{"formula": "monoclinic GaIn3Se2S2", "sg": "Cm, monoclinic", "case": "pressurized to 6 GPa", "xc": "HSE06+D3(BJ)", "theoretical E_gap [eV]": 1.1}
{"formula": "trigonal Cd3PbS2Te2", "sg": "P3m1, trigonal", "xc": "DFT-PBEsol", "theoretical E_gap [eV]": 0.3}
{"formula": "rhombohedral Al2Ga3N3As2", "sg": "R3m, rhombohedral", "xc": "DFT-HSE06", "theoretical E_gap [eV]": 0.0}
{"formula": "tetragonal Mg2CaSr3", "sg": "P4/mmm, tetragonal", "xc": "AM05", "theoretical E_gap [eV]": 0.0}
{"formula": "tetragonal Pt3Ti3Ge2C", "sg": "I-4m2, tetragonal", "xc": "DFT-PBEsol", "theoretical E_gap [eV]": 0.7}
{"formula": "monoclinic Ge2S3", "sg": "C2/m, monoclinic", "xc": "DFT-HSE06", "theoretical E_gap [eV]": 0.0}
{"formula": "rhombohedral Zn4CdSe4Te", "sg": "R3m, rhombohedral", "case": "pressurized to 1.5 GPa", "xc": "DFT-HSE06", "theoretical E_gap [eV]": 0.7}
{"formula": "cubic CuRuHf2", "sg": "Fm-3m, cubic", "xc": "sX-LDA", "theoretical E_gap [eV]": 0.0}
{"formula": "Ru5Ni", "sg": "P-6m2", "xc": "HSEsol", "theoretical E_gap [eV]": 0.0}
{"formula": "monoclinic Zn3Ag6AuCd2", "sg": "C2/m, monoclinic", "xc": "DFT-PBEsol", "theoretical E_gap [eV]": 0.0}
{"formula": "InGa3P4", "sg": "R3m", "case": "on the lattice of InGa3As4", "xc": "HISS", "theoretical E_gap [eV]": 1.6}
{"formula": "rhombohedral RhNaSe2", "sg": "R-3m, rhombohedral", "xc": "DFT-HSE06", "theoretical E_gap [eV]": 1.6}
{"formula": "hexagonal NiBaO3", "sg": "P6_3mc, hexagonal", "case": "-1% biaxial strain parallel to (0001)", "xc": "DFT-r2SCAN", "remark": "doubtful", "theoretical E_gap [eV]": 1.6}
{"formula": "SrCaCl4", "sg": "P4/mmm", "xc": "evGW@r2SCAN", "theoretical E_gap [eV]": 8.5}
{"formula": "KCdF2Br", "sg": "P4/mmm", "xc": "vdW-DF-cx", "theoretical E_gap [eV]": 2.4}
{"formula": "3R-WSe2", "xc": "GFN1-xTB (tight binding)", "remark": "doubtful: it relaxed to a cell whose proportions differ from the given one's by over 8%", "theoretical E_gap [eV]": 1.3, "lab value": "WSe2 (2H, P63/mmc): band gap = 1.3 eV (time-resolved ARPES)"}